rhombohedral Li3CuCl4(11-20) surface [R3m], film thickness 7.6 Å | DFT-PBEsol | calculated band gap: 2.70 eV
rhombohedral Zn2In3AlO8 [R-3m], neutral antisite Al on the Zn sublattice (AlZn), 28-atom cell, chemical potentials of the pure elements | MACE-MPA-0+D3(BJ) (machine-learned potential) | formation energy: -2.20 eV
hexagonal Fe2Ga2S5 [P6_3/mmc], nanosheet, 1L | HISS (remark: not the ground state) | magnetic moment: 0.89 μB/atom
GeTe2 [I-42d], (110) surface, 12.4 Å film | hybrid DFT (HSE06) | calculated smallest direct gap: 0.814 eV
trigonal HfNbWC3 [P3m1] | PET-MAD-S 1.6 (machine-learned potential) | bulk modulus: 272 GPa
monoclinic B2PAs [Cm], S-on-P substitution (SP), biaxial ε_∥ = +1.2% in (10-10) ({211} in cubic indices), 1/9 substitution | DFT-PBEsol (remark: doubtful) | substitution energy: 1.67 eV
orthorhombic LaNi3Cu [Imma], neutral missing Ni atom (VNi) (8-fold site), supercell size: 30 atoms | DFT (r2SCAN) | mean outward shift of the defect site's first shell of neighbours: 0.011 Å | largest shift of a host atom: 0.192 Å
hexagonal Ti5In3 [P6_3/mcm] | DFT (r2SCAN) | lattice constant a: 8.058 Å | lattice constant c: 5.442 Å
monoclinic MnFeCo4Ni8 [Cm] | DFT-PBEsol | calculated band gap: 0.00 eV
hexagonal Ag2V3S6Se(10-10) surface [P-62m], film thickness 4.7 Å | DFT (r2SCAN) | surface energy: 1.02 J/m2
trigonal GaBNP(11-20) surface [P3m1], film thickness 4.8 Å | HSE12s+SOC | ionization potential: 5.95 eV
Ga3BAs4 [P1], Si substituting for B, 1 in 4 | r²SCAN+D4 (remark: doubtful: it includes the strain energy of another functional's geometry) | substitution energy: -0.13 eV
rhombohedral LiLaTe2 [R-3m] | DFT-PBEsol | lattice constant a: 4.496 Å | lattice constant c: 20.77 Å | density: 5.495 g/cm³ | mean distance to the nearest neighbour: 3.090 Å | mean distance from La to its 6 nearest neighbours: 3.183 Å
tetragonal Nb2FeB2 [P4/mbm] | hybrid DFT (HSE06) | density of states within about 0.4 eV of the Fermi level: 0.240 states/eV per atom | spin polarisation near the Fermi level: -9.76 % | largest spin moment on one atom: 2.938 μB
hexagonal HfB2, Zr-on-Hf substitution (ZrHf), 1 out of 8 | MS-PBEl (remark: doubtful: it includes the strain energy of another functional's geometry) | substitution energy: 0.01 eV
WPt5Zn4 [P4/mmm], (101) surface, 5.5 Å film | DFT (r2SCAN) | surface energy: 1.67 J/m2
t-HfO2, Gd-on-Hf substitution (GdHf), 1 out of 8 | DFT-PBEsol | substitution energy: 2.42 eV
1T-SiTe2, Br-on-Te substitution (BrTe), 1 out of 18 | rev-vdW-DF2 | density of states within about 0.4 eV of the Fermi level: 0.455 states/eV per atom
tetragonal V8Co [I4/mmm] | MEAM (force field) | elastic constant C44: 52.29 GPa | Poisson's ratio (Hill average): 0.347 | longitudinal speed of sound in a polycrystal: 5.986 km/s | transverse speed of sound in a polycrystal: 2.896 km/s | elastic Debye temperature: 408.6 K
tetragonal Sr2CuGe2O7 [P-42_1m] | hybrid DFT (HSE06) | magnetic moment: 0.08 μB/atom
thortveitite-type In2Ge2O7, Ag-on-Ge substitution (AgGe), 1 out of 6 | OFR2 | calculated gap between filled and empty levels: 0.244 eV
La2Rh2Au [Cmmm], (110) surface, 7.6 Å film | hybrid DFT (HSE06) | density of states within about 0.2 eV of the Fermi level: 0.469 states/eV per atom
tetragonal ScPd7Ga2(100) surface [I4/mmm], film thickness 6.0 Å | DFT-PBEsol | density of states within about 0.2 eV of the Fermi level: 0.415 states/eV per atom
wurtzite-derived MgGeN2, Sc-on-Ge substitution (ScGe), 1 out of 8 | PBE0 (remark: doubtful: the moment doesn't fit the electron count, so bands are partly filled on this k-mesh) | calculated widest gap near the Fermi level: 3.520 eV | calculated gap between filled and empty levels: 0.000 eV | net spin moment of the cell: 0.750 μB | largest spin moment on one atom: 0.348 μB [measured: MgGeN2 (Pna21): band gap 4.28 eV (film, optical transmittance)]